Simulation summary

According to PBEsol, Co2 Ge1 Pt2 Si3 in Pm has a cell volume per atom of 13.4 Å^3/atom. At the HSE06 level, Ba2 Mn1 Mo1 O6 in Fm-3m shows a max. atomic spin moment ms of 4.441 μ_B. As measured, Ba2 Mn1 Mo1 O6 (Fm-3m) has an ordered moment of 3.87 μB (for Mn, 1.5 K, neutron powder diffraction). At the PET-OMat-S (machine-learned potential) level, RuNiSi4 in R-3m (at 12 GPa) shows a cell volume per atom of 13.4 Å^3/atom. At the PET-MAD-S 1.6 (machine-learned potential) level, Pb3Si2C3 in Pm (remark: without LO-TO splitting) shows a highest-frequency Γ mode without LO–TO splitting of 1830 cm⁻¹. At the PBE level, ordered Sn0.125Ge0.125Si0.75 in R3m shows an elastic Debye temperature θD of 461.6 K. At the PBE level, Al1 N2 W1 in P-3m1 (remark: without LO-TO splitting) shows a highest-frequency Γ mode without LO–TO splitting of 706 cm⁻¹. At the rVV10 level, Mo2 S1 Se1 Te2 in Cm shows an E_form of -0.45 eV/atom. According to PBE+D3(BJ), Mo3 Nb1 S4 Se4 in P3m1 (under biaxial strain of +4.5% in the (0001) plane, other dimensions fixed) has a D(E) averaged from about 0.4 eV below to about 0.4 eV above EF of 0.247 states/eV per atom, an E_strain of 51.27 meV per atom and a mean biaxial stress (tension positive) of 9.146 GPa. At the HSE06 level, Cd4 Hg2 Se5 Te1 in P3m1 shows a computed VBM–CBM gap of 0.21 eV. According to PBE, C1 Fe1 Mn2 Sn1 in P4/mmm has a cell volume per atom of 11.7 Å^3/atom. According to Stillinger-Weber (force field), Hg4Se3Te in P3m1 has a cell volume per atom of 29.5 Å^3/atom. At the PBE0@PBE level, a 2D form of MoSe2 (molybdenum(IV) selenide) (using the MoS2 cell parameters) shows an electron affinity χ of 3.16 eV. At the PBE level, ZrWO2 in P-6 (at 4 GPa) shows a D(E) averaged from about 0.4 eV below to about 0.4 eV above EF of 0.562 states/eV per atom. According to HSEsol, rorisite (CaFCl) in P4/nmm has a computed VBM–CBM gap of 7.15 eV. According to PBE0@PBE, GaBN2 in P-62m has a computed Eg^dir of 4.335 eV. According to LDA, Ca2SrPBi in P4/mmm has a cell volume per atom of 30.1 Å^3/atom. At the PBE level, C1 O1 Ti1 Zn1 in R3m ((10-10) in-plane biaxial strain of +1.5%) shows an a of 3.397 Å, a c of 15.47 Å, a density of 4.490 g/cm3, an average nearest-neighbour interatomic distance of 1.929 Å, a smallest first-neighbour distance of oxygen of 2.018 Å and a largest O–ligand distance in the first coordination shell of 2.030 Å. At the r2SCAN level, Al3 B1 N4 in Cmc21 shows a static dielectric constant ε0 of 9.3. According to PBEsol, KO3Cl phase II in R3m has a cell volume per atom of 16.2 Å^3/atom. In the lab, KO3Cl (P21/m) shows a volume of 17.05 Å³/atom (diffraction). According to PBE+D3(BJ), ordered MoSe1.5Te0.5 in P3m1 ((0001) in-plane biaxial strain of -0.8%) (remark: doubtful) has a static dielectric constant ε0 of 16.5. According to GLLB-SC, Ge1 Mg1 O2 in P4mm (at 3 GPa) has an electron band mass of 0.50 m_0. According to PBE+D3(BJ), Al1 B5 N6 in Amm2 has an E_form of -1.03 eV/atom. At the PET-OMat-S (machine-learned potential) level, Co2 Si1 V1 in Fm-3m shows a lowest zone-center optical phonon frequency (negative if imaginary) of 193.0 cm⁻¹. At the PBEsol level, a 2D form of WTe2 (tungsten(IV) telluride) (biaxially strained in plane by +3%) shows a lowest zone-center optical phonon frequency (negative if imaginary) of 120.6 cm⁻¹. According to PBE, C2 Nb1 Si1 in P63mc has an E_form of 0.10 eV/atom. According to PET-OMat-S+D3(BJ) (machine-learned potential), Ba1 O6 Sn1 Sr1 Ti1 in Pmmm (remark: without LO-TO splitting) has a highest-frequency Γ mode without LO–TO splitting of 751 cm⁻¹. According to rev-vdW-DF2, Mo1 Se2 Te2 W1 in Pm (uniaxial [100] strain of +1%) has a cell volume per atom of 23.5 Å^3/atom. At the PBE+D3(BJ) level, P1 S3 Ti1 in R-3 ((0001) in-plane biaxial strain of +1%) shows an εzz (z normal to the (0001) plane) of -0.876 %. According to LDA, Al3As2Sb in C222 (remark: doubtful: it includes the strain energy of another functional's geometry) has a total energy with respect to the I-4m2-ordered phase of -0.648 meV per atom. According to PBE, TiNiAl2 in I4/mmm (+1.5% uniaxial strain along [001]) (remark: without LO-TO splitting) has a highest-frequency Γ mode without LO–TO splitting of 346 cm⁻¹. At the HSEsol level, HgZnS2 in R3m shows a computed Eg^dir of 1.354 eV. According to LAK, ordered Ga0.5Al0.5N in P3m1 (uniaxial [1-100] strain of -0.5%) has a computed VBM–CBM gap of 3.64 eV.